Calculated properties

HSE run on Au3ScO6 (space group #166) finished: heat of formation = -0.84 eV/atom
r²SCAN run on PrIrH6 (space group #166) finished: heat of formation = -0.56 eV/atom
r²SCAN run on FeCo2 (space group #69) finished: heat of formation = -0.08 eV/atom
r2SCAN+rVV10 run on La2Sn2O7 (space group Fd-3m) finished: heat of formation = -2.88 eV/atom [measured: formation enthalpy -3091 kJ/mol (drop solution calorimetry with the oxides' enthalpies)]